{"compound": "Be2MgCdSe4", "space_group": "I-4", "method": "PBEsol", "heat of formation [eV atom⁻¹]": -0.82}
{"compound": "MgSc2Zn", "space_group": "P4mm", "method": "MACE-MPA-0 (machine-learned potential)", "C44 [GPa]": 47.87, "Poisson's ratio ν_H in the Hill approximation": 0.253, "speed of sound (longitudinal, polycrystalline) [km s⁻¹]": 5.065, "polycrystalline shear wave velocity [km s⁻¹]": 2.913, "θ_D from the mean sound velocity [K]": 348.0}
{"compound": "Ti6AgSn2", "space_group": "P-62m", "method": "optB86b-vdW", "DOS near E_F (about ±0.2 eV) [states/eV per atom]": 1.079}
{"compound": "In2Sc2Zr", "space_group": "I4/mmm", "method": "PBEsol", "ρ_0λ along c [10⁻¹⁶ Ω m²]": 30.12}
{"compound": "La2Ru3Pt", "space_group": "R-3m", "method": "r2SCAN", "lowest optical-branch frequency at the BZ center (negative for an imaginary mode) [cm^-1]": 76.08}
{"compound": "ScHfZr3", "space_group": "Cm", "system": "+2.4% biaxial strain in the (001) plane", "method": "optB86b-vdW", "DOS near E_F (about ±0.2 eV) [states/eV per atom]": 1.524, "strain energy E_s [meV per atom]": 10.21, "⟨σ_∥⟩ (tension positive) [GPa]": 2.946}
{"compound": "YHfIr2Al", "space_group": "I-4m2", "method": "optB88-vdW", "remark": "without LO-TO splitting", "top zone-centre optical mode [cm^-1]": 323}
{"compound": "Ca2Rh3As", "space_group": "R-3m", "method": "LDA", "DOS near E_F (about ±0.2 eV) [states/eV per atom]": 0.539}
{"compound": "m-HfO2", "system": "+2% uniaxial strain along [001]", "method": "PBEsol", "strain energy E_s [meV per atom]": 2.870, "σ_uniaxial (tensile > 0) [GPa]": 4.534}
{"compound": "HgIn4Sb4Se", "space_group": "R3m", "method": "HISS", "calculated smallest valence-to-conduction band gap at the same k-point [eV]": 0.446, "orientationally averaged effective hole mass (harmonic average) [mₑ]": 0.090}
{"compound": "Rh2CuSn", "space_group": "I4/mmm", "method": "HSE06", "volume [Å³/atom]": 14.5, "experiment": "Rh2CuSn (Fm-3m): volume = 14.51 Å³/atom (diffraction)"}
{"compound": "Cu2InAlS2Se2", "space_group": "P1", "method": "PBEsol", "volume [Å³/atom]": 20.9}
{"compound": "BeO", "space_group": "P63/m", "method": "HSE06", "calculated smallest valence-to-conduction band gap at the same k-point [eV]": 8.340, "experiment": "BeO (wurtzite, P63mc): band gap = 10.6 eV"}
{"compound": "SrZn4Pd", "space_group": "P-6m2", "method": "r2SCAN", "DOS near E_F (about ±0.4 eV) [states/eV per atom]": 0.469, "frequency of the highest optical mode at Γ in the computed cell [cm^-1]": 203.3, "ΔE_mix vs. P6/mmm SrZn5 and P6/mmm SrPd5 [meV per atom]": -114.0}
{"compound": "YMn2Ga2C", "space_group": "P4/mmm", "system": "-1% uniaxial strain along [100]", "method": "r2SCAN", "volume [Å³/atom]": 14.9}
{"compound": "Fr2CuAgTiS4", "space_group": "C222", "method": "PET-MAD-S 1.6+D3(BJ) (machine-learned potential)", "Hill-averaged shear modulus G_H [GPa]": 18.51, "VRH-averaged elastic modulus E [GPa]": 46.15, "Poisson's ratio ν_H in the Hill approximation": 0.247, "speed of sound (longitudinal, polycrystalline) [km s⁻¹]": 3.190, "polycrystalline shear wave velocity [km s⁻¹]": 1.850, "θ_D from the mean sound velocity [K]": 203.6}
{"compound": "MgZnGe2O6", "space_group": "C2/c", "method": "vdW-DF-cx", "remark": "doubtful", "orientationally averaged effective hole mass (harmonic average) [mₑ]": 2.391}
{"compound": "CeBr2I", "space_group": "Cmcm", "system": "on the lattice of AcBr2I", "method": "PBEsol", "mean nearest-neighbour (NN) spacing [Å]": 3.157, "average distance from the Ce site to its 9 nearest neighbors [Å]": 3.228}
{"compound": "rock-salt MgSe", "space_group": "Fm-3m", "system": "-4.5% uniaxial strain along [111]", "method": "LDA", "strain energy E_s [meV per atom]": 14.18, "σ_uniaxial (tensile > 0) [GPa]": -5.026}
{"compound": "ZrAl2", "space_group": "P6/mmm", "system": "-3% uniaxial strain along [1-100]", "method": "vdW-DF3-opt2", "DOS near E_F (about ±0.2 eV) [states/eV per atom]": 0.380, "mean magnitude of the group velocity on the Fermi surface [10⁵ m/s]": 6.335, "σ_uniaxial (tensile > 0) [GPa]": -5.809}
{"compound": "Ga2BNP2", "space_group": "Cm", "method": "LDA", "remark": "doubtful: it includes the strain energy of another functional's geometry", "heat of formation [eV atom⁻¹]": -0.47}
{"compound": "Ti3WAl4", "space_group": "C2/m", "method": "PBEsol", "incompressibility [GPa]": 140}
{"compound": "PdIn", "space_group": "P213", "method": "r²SCAN+SOC", "DOS near E_F (about ±0.2 eV) [states/eV per atom]": 0.275}
{"compound": "ZnAl2SnN4", "space_group": "Pm", "method": "HSE06", "heat of formation [eV atom⁻¹]": -0.66}
{"compound": "MgZn2Se3", "space_group": "Cmc21", "system": "on the lattice of MgZn2S3", "method": "r2SCAN", "mean nearest-neighbour (NN) spacing [Å]": 2.358, "average distance from the Se site to its 4 nearest neighbors [Å]": 2.375}
{"compound": "4H-SnSe2", "method": "BEEF-vdW", "lowest optical-branch frequency at the BZ center (negative for an imaginary mode) [cm^-1]": 13.34}
{"compound": "LaYTa2O8", "space_group": "P2", "method": "PBEsol", "orientationally averaged effective hole mass (harmonic average) [mₑ]": 2.039, "Hill-averaged shear modulus G_H [GPa]": 67.34, "VRH-averaged elastic modulus E [GPa]": 175.6, "Poisson's ratio ν_H in the Hill approximation": 0.304, "speed of sound (longitudinal, polycrystalline) [km s⁻¹]": 5.555}
{"compound": "MgCd2F6", "space_group": "P-31m", "method": "r²SCAN+rVV10", "calculated smallest valence-to-conduction band gap at the same k-point [eV]": 4.821}
{"compound": "SrPbSO6", "space_group": "P312", "method": "r2SCAN", "lowest optical-branch frequency at the BZ center (negative for an imaginary mode) [cm^-1]": 64.54, "mean electronic dielectric constant ε_∞": 3.893, "polarization-averaged long-wavelength refractive index": 1.973, "birefringence Δn (n_e − n_o)": -0.364}
{"compound": "Pd3Ni3Ge2Si", "space_group": "P-62m", "method": "r2SCAN", "electrical resistivity at 300 K [uOhm cm]": 16.9}
{"compound": "MnS2", "space_group": "P-3m1", "method": "LDA", "remark": "doubtful", "lowest optical-branch frequency at the BZ center (negative for an imaginary mode) [cm^-1]": 264.2}
{"compound": "HfZrGe2O8", "space_group": "Cm", "method": "PBEsol", "electron effective mass [mₑ]": 0.61}